Simulation summary

Cs₄HgP₂ [R-3m] by MS2 (remark: doubtful: it includes the strain energy of another functional's geometry) -> enthalpy of formation -0.41 eV atom⁻¹
Zr₂BAs [Cmcm] by PET-OMat-S (machine-learned potential) -> enthalpy of formation -0.77 eV atom⁻¹
Cu₂SiSe₂Te [Imm2] by PET-OMat-S (machine-learned potential) -> enthalpy of formation -0.22 eV atom⁻¹
Ti15In6Bi2As [Fmmm] by OFR2 (remark: doubtful: it includes the strain energy of another functional's geometry) -> enthalpy of formation -0.25 eV atom⁻¹
CuV₂Se₄ [C2/m] by r2SCAN+rVV10 (remark: doubtful: it includes the strain energy of another functional's geometry) -> enthalpy of formation -0.68 eV atom⁻¹
Cd2HgSe2Te [Cm] by DFT-HSE06 -> enthalpy of formation -0.55 eV atom⁻¹
C₁₆H₁₁IO [P1] by mBEEF (remark: doubtful: it includes the strain energy of another functional's geometry) -> enthalpy of formation -0.09 eV atom⁻¹
BaSiN2O8 [C2/m] by RPA@r2SCAN -> enthalpy of formation -1.05 eV atom⁻¹
C₁₄H₁₄N₄O₆ [P-1] by SOGGA (remark: doubtful: it includes the strain energy of another functional's geometry) -> enthalpy of formation -0.40 eV atom⁻¹
MgZrFeGe₂ [C2/m] by DFT-r2SCAN -> enthalpy of formation -0.29 eV atom⁻¹
TiPd3Si5 [Imm2] by MACE-MPA-0 (machine-learned potential) -> enthalpy of formation -0.33 eV atom⁻¹
VPt₂ [I4₁/amd] by DFT-r2SCAN (remark: doubtful: it includes the strain energy of another functional's geometry) -> enthalpy of formation -0.52 eV atom⁻¹; vs experiment: VPt2 (Immm): formation enthalpy = -111.6 kJ/mol (direct synthesis calorimetry at 1473 K)